| Crystal | Space group | Case | lab value | Functional | Remark | Result |
|---|---|---|---|---|---|---|
| B2 RhGa | Pm-3m | - | formation enthalpy = -146.4 kJ/mol (powder, high-temperature direct synthesis calorimetry) | B3LYP | - | energy of formation -0.78 eV/atom |
| cubic barium nickel tungstate | #225 | - | a = 8.066 Å (diffraction) | PBE0 | - | lattice constant a 8.065 Å |
| In4(P2S6)3 | P21/c | on the r2SCAN+rVV10 structure | - | G0W0 from r²SCAN, plus r²SCAN's shift by spin-orbit coupling | - | calculated least direct gap 2.96 eV |
| CoBr2 | P-3m1 | - | - | DFT (r2SCAN) | - | isotropic shear modulus 9.50 GPa; isotropic Young's modulus 24.1 GPa; isotropic Poisson's ratio 0.266; elastic constant C11 66.7 GPa; elastic constant C12 23.9 GPa; elastic constant C13 3.9 GPa |
| vacancy-ordered double perovskite cesium hexabromotellurate(IV) | #225 | - | - | r²SCAN-L | - | calculated least direct gap 2.30 eV |
| tongbaite (trichromium dicarbide) | - | - | - | r²SCAN+D3 | - | elastic constant C33 432 GPa; elastic constant C44 216 GPa; elastic constant C66 230 GPa |
| Zn3In2S6 | P3m1 | - | - | RPBE | - | energy of formation -0.59 eV/atom |
| cubic intermetallic MnPd | #221 | using the r²SCAN-relaxed structure | - | RPA | from α-Mn | energy of formation -0.58 eV/atom |
| monoclinic Li2SO4·H2O | #4 | - | - | HSE06+D3 | - | electronic permittivity 2.17 |
| orthorhombic cesium cadmium telluride (Cs2Cd3Te4) | #72 | r2SCAN+rVV10 optimized structure | band gap = 2.45 eV (single crystal, direct, undoped) | DD-r²SCANH with spin-orbit coupling | - | calculated least direct gap 2.84 eV |
| orthorhombic Cs2MgGe3Se8 | #19 | - | band gap = 2.04 eV (orthorhombic) | B3LYP | it relaxed far from the starting structure | calculated least direct gap 2.89 eV |
| 3R-zirconium(II) chloride | - | - | a = 3.38 Å (3-layer polytype) | revTPSS | it relaxed far from the starting structure | lattice constant a 3.382 Å; lattice constant c 24.474 Å |